Simulation summary

YAuO2 [P63/mmc], neutral Y vacancy, 32-atom cell by r²SCAN → net magnetic moment of the simulation cell (spin only) 3 Bohr magnetons, maximum local spin moment 0.261 Bohr magnetons
Co1 Ta2 V3 [R-3m], Ti substitutional on vanadium, 1 of 12 replaced by rev-vdW-DF2 → electronic density of states near the Fermi level (within about 0.4 eV) 1.082 states/eV per atom
Ni2 Sn3 [R-3c] by HSEsol → electronic density of states near the Fermi level (within about 0.2 eV) 0.353 states/eV per atom
MoO2 (molybdenum dioxide) [Fm-3m] by DFT-LDA → magnetic moment 0.0 μB/atom
IrB (iridium monoboride) [P6_3/mmc] by vdW-DF2 → electronic density of states near the Fermi level (within about 0.4 eV) 0.150 states/eV per atom
LaRh3Ga2 [P6/mmm] by GGA-PBEsol → electronic density of states near the Fermi level (within about 0.4 eV) 0.511 states/eV per atom
Nb1 O14 Sr4 Ta3 [Amm2] by GGA-PBEsol → effective mass of electrons 0.64 mₑ
Hf3SiC [Cmcm], (110) surface, 13.0 Å film by r²SCAN → workfunction 3.6 eV
Ge1 Mg1 O6 Sc2 [R3], Zr substitutional on Sc (site 1 of 2), 1 of 14 replaced by GGA-PBEsol (remark: doubtful: the moment doesn't fit the electron count, so bands are partly filled on this k-mesh) → net magnetic moment of the simulation cell (spin only) 0.750 Bohr magnetons, maximum local spin moment 0.092 Bohr magnetons
Nb2 S5 Se1 W1 [Cm], two-dimensional structure, layer count 1 by HSE06+D3(BJ) (remark: doubtful: it includes the strain energy of another functional's geometry) → ΔEf -0.9 eV atom⁻¹
Ba1 La2 Mg1 O5 [Immm], Cs substitutional on Ba, 1 of 5 replaced by PET-OMAD-S (machine-learned potential) → substitutional energy 2.7 eV
eulytite (bismuth orthosilicate), Sc substitutional on Bi, 1 of 8 replaced by HSE → computed largest gap near EF 5.289 eV, computed occupied-unoccupied gap 5.289 eV [experiment: undoped Bi4Si3O12 (I-43d): optical gap 4.35 eV (single crystal, transmission cut-off wavelength)]